Simulation summary

## monoclinic Al8S3Se3Te2 [Cm, monoclinic], ε_biax = -2.25% in the (100) plane
PBE0@PBE results
calculated Eg (direct): 2.232 eV

## TaNb2CN2 [C2], +1.2% biaxial strain in the (100) plane
DFT (PBEsol) results
remark: doubtful: the k-mesh, or the interpolation on it, may be too coarse
average DOS within approximately ±0.2 eV of the Fermi level: 0.427 states/eV per atom

## monoclinic BaCClNS [P21/m, monoclinic], -1.5% axial strain in the [010] direction
DFT (PBE) results
maximum first-shell Ba–neighbour separation r_max: 3.672 Å
average transverse strain: 0.656 %

## cubic strontium fluoride, ε_biax = +0.5% in the (110) plane
PET-OMat-S (machine-learned potential) results
volume per atom: 17 Å3/atom
measured: unstrained SrF2 (Fm-3m): volume = 15.54 Å³/atom (diffraction)

## trigonal MoO9ReW [P3m1, trigonal]
DFT (PBE) results
ΔEf: -1.9 eV atom⁻¹

## cubic RhRu [Pm-3m, cubic]
DFT (LDA) results
remark: doubtful: it includes the strain energy of another functional's geometry
ΔE (vs. P2/m phase): 578.3 meV/atom

## orthorhombic NbScSi2 [Pmn21, orthorhombic]
PET-MAD-S 1.6 (machine-learned potential) results
volume per atom: 16 Å3/atom

## monoclinic GeNi2Pt2Si3 [Pm, monoclinic], ε_biax = -2% in the (100) plane
DFT (PBE) results
maximum first-shell Pt–neighbour separation r_max: 2.975 Å
relative change in the (100) interplanar spacing: 2.124 %

## trigonal HgS4Zn3 [P3m1, trigonal], ε_biax = +1.5% in the (0001) plane
mBJ results
average electron effective mass: 0.27 mₑ

## tetragonal Ga2NiRu [P4/mmm, tetragonal], applied [100]–[001] shear of +1.5%
DFT (LDA) results
mean nearest-neighbour distance: 2.503 Å
shortest Ni–X distance (X in the first shell): 2.493 Å
maximum first-shell Ni–neighbour separation r_max: 2.971 Å

## trigonal Ag2AlCo [P3m1, trigonal], at 2.5 gigapascals
DFT (PBEsol) results
net spin moment: 0.3 μB/atom

## monoclinic GeMg2N4Sn [Pc, monoclinic]
mBJ results
calculated energy band gap: 3.1 eV

## Hf3TaN4 [R-3m]
DFT (PBE) results
density: 14.00 g/cm^3
mean nearest-neighbour distance: 2.250 Å
lattice parameter a: 3.194 Å
unit cell dimension c: 31.12 Å
avg. NN distance at the Ta site (6 neighbors): 2.233 Å

## rhombohedral Co17Th2 [R-3m, rhombohedral]
DFT (r2SCAN) results
net spin moment: 1.4 μB/atom
measured: saturation moment per atom = 1.27 μB (Th2Zn17 type, 0 K)

## θ-alumina, ε_biax = +3% in the (001) plane
DFT (PBE) results
volume per atom: 10 Å3/atom
measured: unstrained Al2O3 (C2/m): volume = 9.37 Å³/atom (diffraction)

## Mo3Ir [Pm-3n]
DFT (LDA) results
average DOS within approximately ±0.2 eV of the Fermi level: 1.215 states/eV per atom

## monoclinic Bi4SSe2Te3 [Pm, monoclinic], -3% axial strain in the [001] direction
GFN1-xTB (tight binding) results
total energy per atom referenced to zero strain: 2.245 meV/atom
stress along the uniaxial loading direction (positive for tension): -0.876 GPa

## cubic perovskite YAlO3 [Pm-3m]
SevenNet-0+D3(BJ) (machine-learned potential) results
remark: without LO-TO splitting
highest Γ-point phonon frequency: 808 cm-1

## hexagonal AgCs5Se3 [P-62m, hexagonal]
DFT (PBE) results
volume per atom: 48 Å3/atom

## MnP3O9 [Cc]
PBE+U results
lattice parameter a: 11.55 Å
b-axis lattice constant: 6.659 Å
unit cell dimension c: 9.785 Å
lattice angle β of the conventional cell: 91.70 degrees

## orthorhombic AlB3N4 [Imm2, orthorhombic], at 1.5 gigapascals
MACE-MPA-0+D3(BJ) (machine-learned potential) results
volume per atom: 10 Å3/atom

## beta-Mg3As2 [P-3m1]
DFT (PBE) results
volume per atom: 22 Å3/atom
measured: Mg3As2 (Pn-3m): volume = 22.70 Å³/atom (diffraction)

## tetragonal Br6CaCs2Sn [P4/mmm, tetragonal]
WC results
calculated energy band gap: 1.3 eV

## hexagonal gallium nitride (GaN) [P63/mmc, hexagonal]
rev-vdW-DF2 results
remark: without LO-TO splitting
highest Γ-point phonon frequency: 714 cm-1
measured: GaN (F-43m): highest zone-centre phonon = 552 cm⁻¹

## KBr [Fm-3m], on the lattice of KI
SevenNet-0+D3(BJ) (machine-learned potential) results
G_VRH: 2.14 GPa
Young's modulus E in the Hill approximation: 5.67 GPa
elastic modulus C11: 9.40 GPa
elastic modulus C12: 3.51 GPa
elastic modulus C44: 1.72 GPa
νH: 0.327
measured: unstrained KBr (cubic, Fm-3m): Young's modulus = 26.9 GPa (single crystal); unstrained KBr (rock salt, Fm-3m): shear modulus = 7.86 GPa (300 K, Hill average of single-crystal constants, ultrasonic pulse); unstrained KBr (rocksalt, Fm-3m): Poisson's ratio = 0.3

## orthorhombic CoCu2Ti [Pmmm, orthorhombic], +1.5% axial strain in the [100] direction
MACE-MPA-0 (machine-learned potential) results
total energy per atom referenced to zero strain: 0.816 meV/atom
stress along the uniaxial loading direction (positive for tension): 1.349 GPa

## rock-salt TiN [Fm-3m], +2.25% biaxial strain in the (001) plane
GFN1-xTB (tight binding) results
remark: without LO-TO splitting
highest Γ-point phonon frequency: 334 cm-1

## orthorhombic cadmium antimonide (CdSb) [Pbca, orthorhombic], ε_biax = +0.75% in the (001) plane
PBE+D3 results
total energy per atom referenced to zero strain: 0.739 meV/atom
⟨σ∥⟩ (tension positive): 0.504 GPa

## rhombohedral calcium cyanamide (CaCN2) [R-3m, rhombohedral], -1.2% axial strain in the [11-20] direction
SCAN results
direction-averaged hole mass mh (harmonic mean): 0.853 mₑ
total energy per atom referenced to zero strain: 0.425 meV/atom
stress along the uniaxial loading direction (positive for tension): -1.009 GPa

## hexagonal NbReS4 [P-6m2, hexagonal]
r²SCAN+rVV10 results
average DOS within approximately ±0.2 eV of the Fermi level: 0.570 states/eV per atom
spin polarization near EF: 15.15 %
max. atomic spin moment ms: 0.304 Bohr magnetons

## cubic beryllium carbide (Be2C) [Fm-3m, cubic], +3% strain along the [110] axis, no transverse cell relaxation
DFT (PBE) results
total energy per atom referenced to zero strain: 8.790 meV/atom
stress along the uniaxial loading direction (positive for tension): 13.40 GPa

## tetragonal BaGeO2S [P4/mmm, tetragonal]
DFT (PBEsol) results
density: 5.819 g/cm^3
mean nearest-neighbour distance: 2.275 Å
lattice parameter a: 4.102 Å
unit cell dimension c: 4.648 Å
avg. NN distance at the Ge site (4 neighbors): 2.051 Å